First-principles data

r²SCAN run on tetragonal Zn₃AuPdNi (space group I4/mmm, no. 139), (110) in-plane biaxial strain of -0.75% finished: unit cell dimension a = 3.968 angstrom, c-axis lattice parameter = 20.77 angstrom, mass density = 11.34 g/cm³, mean nearest-neighbour (NN) spacing = 2.588 angstrom, minimum distance from Zn to its nearest neighbors = 2.483 angstrom, longest Zn–X distance (X = first-shell neighbor) = 2.985 angstrom
HSE06+D3 run on monoclinic C₆H₄N₂O₄ (space group P2₁/c, no. 14), at 4.5 GPa finished: unit cell dimension a = 5.373 angstrom, unit-cell edge length b = 5.215 angstrom, c-axis lattice parameter = 11.00 angstrom, mass density = 1.999 g/cm³, mean nearest-neighbour (NN) spacing = 1.168 angstrom, minimum distance from O to its nearest neighbors = 1.219 angstrom; vs observed: C6H4N2O4 (P21/c): a = 5.684 Å (single crystal, single-crystal diffraction, on the paper's own axes)
HSE06+D3 run on hexagonal WS₂ (space group P-6m2, no. 187), at 4.5 GPa finished: unit cell dimension a = 3.107 angstrom, c-axis lattice parameter = 6.422 angstrom, mass density = 7.670 g/cm³, mean nearest-neighbour (NN) spacing = 2.378 angstrom, minimum distance from W to its nearest neighbors = 2.378 angstrom, longest W–X distance (X = first-shell neighbor) = 2.378 angstrom; vs observed: WS2 (hexagonal, P63/mmc) at ambient pressure: density 7.5 g/cm³ (298 K)
HSE06+D3 run on orthorhombic AlGaS₃ (space group Cmc2₁, no. 36), (010) in-plane biaxial strain of -1.5% finished: unit cell dimension a = 3.537 angstrom, unit-cell edge length b = 18.92 angstrom, c-axis lattice parameter = 5.769 angstrom, mass density = 3.319 g/cm³, mean nearest-neighbour (NN) spacing = 2.259 angstrom, minimum distance from Al to its nearest neighbors = 2.339 angstrom
r²SCAN run on tetragonal RhZnTi₄ (space group P4/nmm, no. 129) finished: unit cell dimension a = 3.048 angstrom, c-axis lattice parameter = 20.25 angstrom, mass density = 6.350 g/cm³, mean nearest-neighbour (NN) spacing = 2.711 angstrom, minimum distance from Ti to its nearest neighbors = 2.678 angstrom, longest Ti–X distance (X = first-shell neighbor) = 3.509 angstrom
r²SCAN+D3(BJ) run on monoclinic Ta₃SBr₇ (space group Cm, no. 8) finished: unit cell dimension a = 12.28 angstrom, unit-cell edge length b = 7.087 angstrom, c-axis lattice parameter = 8.785 angstrom, mass density = 6.833 g/cm³, mean nearest-neighbour (NN) spacing = 2.554 angstrom, angle β between the conventional lattice vectors a and c = 133.9 deg
r²SCAN run on tetragonal AlRu₂Lu₃ (space group P4/mmm, no. 123), (001) in-plane biaxial strain of -2.4% finished: unit cell dimension a = 3.301 angstrom, c-axis lattice parameter = 10.51 angstrom, mass density = 10.93 g/cm³, mean nearest-neighbour (NN) spacing = 2.868 angstrom, minimum distance from Ru to its nearest neighbors = 2.813 angstrom, longest Ru–X distance (X = first-shell neighbor) = 2.890 angstrom
HSE06+D3 run on orthorhombic Cl (space group Cmce, no. 64) finished: unit cell dimension a = 6.709 angstrom, unit-cell edge length b = 4.481 angstrom, c-axis lattice parameter = 8.387 angstrom, mass density = 1.867 g/cm³, mean nearest-neighbour (NN) spacing = 1.971 angstrom, minimum distance from Cl to its nearest neighbors = 1.971 angstrom; vs observed: a = 6.145, b = 4.395, c = 8.154 Å (22 K, diffraction, on the paper's own axes), density 2030 kg/m³ (solid, solid at low temperature)
HSE run on hexagonal Ga₂Al₂BaO₇ (space group P6₃/m, no. 176), at 1.5 GPa finished: unit cell dimension a = 4.998 angstrom, c-axis lattice parameter = 13.41 angstrom, mass density = 5.067 g/cm³, mean nearest-neighbour (NN) spacing = 1.882 angstrom, minimum distance from Ba to its nearest neighbors = 2.771 angstrom, longest Ba–X distance (X = first-shell neighbor) = 2.886 angstrom
HSE run on orthorhombic VLuPO (space group Pmma, no. 51), (100) in-plane biaxial strain of +1% finished: unit cell dimension a = 5.602 angstrom, unit-cell edge length b = 4.152 angstrom, c-axis lattice parameter = 5.998 angstrom, mass density = 6.497 g/cm³, mean nearest-neighbour (NN) spacing = 2.256 angstrom, minimum distance from Lu to its nearest neighbors = 2.121 angstrom
r²SCAN+D3(BJ) run on monoclinic TiTe₃ (space group P2₁/m, no. 11) finished: unit cell dimension a = 5.889 angstrom, unit-cell edge length b = 3.744 angstrom, c-axis lattice parameter = 9.957 angstrom, mass density = 6.605 g/cm³, mean nearest-neighbour (NN) spacing = 2.809 angstrom, angle β between the conventional lattice vectors a and c = 99.45 deg
r²SCAN run on trigonal B₂Al₂NP₃ (space group P3m1, no. 156), +1% axial strain in the [11-20] direction finished: unit cell dimension a = 3.318 angstrom, c-axis lattice parameter = 11.32 angstrom, mass density = 2.793 g/cm³, mean nearest-neighbour (NN) spacing = 1.948 angstrom, minimum distance from B to its nearest neighbors = 1.588 angstrom, longest B–X distance (X = first-shell neighbor) = 2.029 angstrom
GGA-PBEsol run on tetragonal PdUSb₂ (space group P4/nmm, no. 129), (001) in-plane biaxial strain of +2% finished: unit cell dimension a = 4.390 angstrom, c-axis lattice parameter = 9.235 angstrom, mass density = 10.97 g/cm³, mean nearest-neighbour (NN) spacing = 2.937 angstrom, minimum distance from Sb to its nearest neighbors = 2.754 angstrom, longest Sb–X distance (X = first-shell neighbor) = 3.237 angstrom
r²SCAN+D3(BJ) run on C3H6N8O (space group P21/c), at 1 GPa finished: unit cell dimension a = 8.239 angstrom, unit-cell edge length b = 7.084 angstrom, c-axis lattice parameter = 11.94 angstrom, mass density = 1.764 g/cm³, mean nearest-neighbour (NN) spacing = 1.191 angstrom, minimum distance from N to its nearest neighbors = 1.021 angstrom; vs observed: C3H6N8O (P21/c): a = 8.538 Å (single crystal, 115.75 K, single-crystal X-ray diffraction, on the paper's own axes)
HSE06+D3 run on triclinic C₆H₁₆O₄P₂ (space group P-1, no. 2), at 8 GPa finished: unit cell dimension a = 4.397 angstrom, unit-cell edge length b = 6.034 angstrom, c-axis lattice parameter = 7.762 angstrom, mass density = 1.870 g/cm³, mean nearest-neighbour (NN) spacing = 1.113 angstrom, minimum distance from C to its nearest neighbors = 1.087 angstrom; vs observed: C6H16O4P2 (P-1): a = 5.109, b = 6.242, c = 8.88 Å (single crystal, 294.2 K, single-crystal X-ray diffraction, on the paper's own axes)
r²SCAN run on cubic Se (space group Pm-3m, no. 221), at 1.5 GPa finished: unit cell dimension a = 2.796 angstrom, mass density = 6.001 g/cm³, mean nearest-neighbour (NN) spacing = 2.796 angstrom, mean distance d_avg of the 6 nearest atoms from the Se site = 2.796 angstrom; vs observed: Se (phase not stated) at ambient pressure: density 4.82 g/cm³ (given as specific gravity)